crystal; symmetry; case; experimental value; method; remark; formation energy per atom [eV atom⁻¹]
orthorhombic Cs4Au2AsP; Amm2; -; -; PBEsol; -; -0.5
NiB; I41/amd; -; NiB (Cmcm): formation enthalpy -46 kJ/mol (quoted from thermochemical reference data); r2SCAN; -; -0.2
monoclinic Ta3NbP4; Cm; -; -; r2SCAN; -; -0.7
Sc2SnS4; P4/mmm; -; -; r2SCAN+rVV10; doubtful: it includes the strain energy of another functional's geometry; -1.5
monoclinic TaMo4S10; Cm; freestanding sheet, 1L; -; rVV10; -; -0.9
monoclinic TiMo3; P21/m; -; -; PBEsol; -; -0.1
orthorhombic iridium monoboride; Pnma; -; -; PET-MAD-S 1.6 (machine-learned potential); -; -0.3
orthorhombic YVO3; -; -; -; HSE06; -; -3.3
monoclinic BaCa4Te3Se2; Cm; -; -; HSE06; -; -2.0
hexagonal Nb4BC7; P-6m2; -; -; PBEsol; -; 0.4
orthorhombic LaYCo2; Amm2; -; -; r2SCAN; doubtful: a missing or small moment may come from starting with too little spin, or none; 0.1
hexagonal Ti2PtAgAl2; P-6m2; -; -; HSE06; doubtful: it includes the strain energy of another functional's geometry; -0.6